DFT-PBEsol run on TaMo (Cmmm, #65), Nb_Ta, sublattice concentration 1/16 finished: a-axis length = 3.199 Å, b-axis lattice constant = 4.608 Å, unit cell dimension c = 4.438 Å, average distance from the impurity site to the 8 nearest atoms = 2.766 Å, volume change per atom = -0.026 %
DFT-r2SCAN run on γ-potassium nitrate finished: a-axis length = 5.454 Å, unit cell dimension c = 8.692 Å, density ρ = 2.249 g/cm³, avg. NN distance rNN = 1.565 Å, shortest interatomic distance = 1.261 Å [measured: a = 5.487, c = 9.156 Å (diffraction); KNO3 (α, orthorhombic, G0_2, Pnma): density = 2.109 g/cm³]
DFT (LDA) run on InGa3Te4 (P3m1), Zn substituting for Ga (site 1 of 3), 1 in 12 (remark: doubtful: it includes the strain energy of another functional's geometry) finished: substitutional energy = 0.44 eV
r2SCAN+D3(BJ) run on wurtzite magnesium telluride, at a (0001) biaxial strain of -0.75% finished: calculated largest spacing between adjacent energy levels near the Fermi level = 3.060 eV, calculated energy gap between occupied and unoccupied states = 3.060 eV [measured: unstrained MgTe (β, wurtzite, P63mc): band gap = 3.49 eV (direct)]
DFT-PBE run on beta-copper(I) chloride, (101̄0)-oriented surface, slab thickness = 13.2 Å finished: E_vac − E_CBM = 4.25 eV
DFT-PBEsol run on Si₂CGe (P3m1, #156), (112̄0)-oriented surface, slab thickness = 5.1 Å finished: surface energy = 0.74 J m⁻²
BLYP run on BaTiSO₂ (P4/mmm, #123) (remark: doubtful: the cell and its end members may not have kept one structure) finished: excess enthalpy over a mechanical mixture of Pm3̄m BaTiO₃ and Pm3̄m BaTiS₃ = 233.7 meV/atom
DFT-PBE run on CuGaSSe (P3m1, #156) finished: density of states N(E) averaged over approximately EF ± 0.2 eV = 0.252 states/eV per atom, average Fermi velocity = 2.347 10⁵ m/s